{"compound": "NaScGeO4", "space_group": "P4_122", "method": "a learned potential, which relaxed it where DFT didn't", "MLFF-relaxed volume [Å³ per atom]": 11.59, "ΔEf (MLIP-only relaxation) [eV per atom]": -2.666, "ΔE_hull from MLFF-only structural relaxation [meV per atom]": 106}
{"compound": "CsSc(SeO3)2", "space_group": "R-3m", "method": "DFT-PBE", "calculated energy gap [eV]": 4.00, "expt.": "CsSc(SeO3)2 (Pnma): optical gap 5.2 eV (298 K, UV-vis diffuse reflectance)"}